r2SCAN+D3 predicts that Zn2BaSb2 [#62] has a theoretical electronic band gap of 0.1 eV.

DFT (r2SCAN) gives In4Au4Na [#87] a volume per atom of 26 Å^3/atom.

DFT (r2SCAN) gives SnTiSr2O6 [#14] a crystal density of 5.78 g/cm³, a signed distance to the hull of all other phases (positive above) of 7 meV atom⁻¹ and an E_coh of 5.82 eV per atom.

hybrid DFT (HSE06) predicts that HfThO4 [#115] has a theoretical electronic band gap of 4.9 eV.

r2SCAN+U+rVV10 gives MnHPO4·H2O [#40] a magnetic moment of 0.0 μ_B/atom.

DFT (PBE) predicts that Sn2SeS [Pmc21] has a volume per atom of 27 Å^3/atom.

r2SCAN+U gives Na3Fe5O9 [P21] a max. atomic moment of 3.70 Bohr magnetons, a μ0M of 0.00 T and a magnetic energy difference ΔE = E_other − EFM (lowest-energy other order) of -295 meV per magnetic atom.

DFT (r2SCAN) gives InZnLu [#186] a G of 56 GPa and a tensile modulus of 135 GPa.

DFT (r2SCAN) predicts that Ga3AuEu [#107] has a max. atomic moment of 6.81 Bohr magnetons, a μ0M of 0.00 T, a magnitude of the spin polarisation of the Fermi-level density of states of 0.0 % and a magnetic energy difference ΔE = E_other − EFM (lowest-energy other order) of -13 meV per magnetic atom.

DFT (PBE) predicts that LiBaSb [P63/mmc] has a volume per atom of 32 Å^3/atom. Experimentally, it has a volume of 31.22 Å³/atom (293 K, diffraction).

r2SCAN+U predicts that CoBrCl [Pmn21] has a volume per atom of 22 Å^3/atom.

DFT (r2SCAN) gives EuSrLi2P2 [#164] a theoretical electronic band gap of 0.0 eV.

r2SCAN+rVV10 predicts that NpSe3 [#11] (remark: the magnetic order is undecided) has a max. atomic moment of 3.07 Bohr magnetons, a μ0M of 0.00 T, a magnitude of the spin polarisation of the Fermi-level density of states of 0.0 % and a magnetic energy difference ΔE = E_other − EFM (lowest-energy other order) of -1 meV per magnetic atom.

DFT (r2SCAN) predicts that NiMn2Na3P3 [#67] has a magnetic moment of 0.0 μ_B/atom.

r2SCAN+U gives pyrochlore V2Y2O7 (remark: the magnetic order is undecided) a max. atomic moment of 0.85 Bohr magnetons and a μ0M of 0.19 T.

optB86b-vdW gives TmO2H [#31] a formation enthalpy of -2.8 eV per atom.

hybrid DFT (HSE06) predicts that yttrium sesquiselenide [#12] has a formation enthalpy of -2.1 eV per atom.

DFT (r2SCAN) predicts that CrLi2HO2 [#164] has a bulk modulus B of 93 GPa.

DFT (PBE) gives GaCuSc [#62] a formation enthalpy of -0.5 eV per atom.

HSEsol gives ZrCuTlTe3 [#63] a volume per atom of 27 Å^3/atom.

r2SCAN+rVV10 predicts that SnTlF3 [#1] has a magnetic moment of 0.0 μ_B/atom.

DFT (r2SCAN) predicts that rock-salt CsF [Fm-3m] has a volume per atom of 27 Å^3/atom. Measurements on it find a volume of 27.11 Å³/atom (diffraction).

DFT (r2SCAN) predicts that CoNiSi4 [P4/mmm] has a crystal density of 5.04 g/cm³, an E_coh of 5.10 eV per atom and an electronic DOS g(EF) of 0.17 per eV per atom.

r2SCAN+U predicts that VTl2F6 [#139] (remark: the magnetic order is undecided) has a max. atomic moment of 0.79 Bohr magnetons, a μ0M of 0.08 T and a magnetic energy difference ΔE = E_other − EFM (lowest-energy other order) of 0.0 meV per magnetic atom.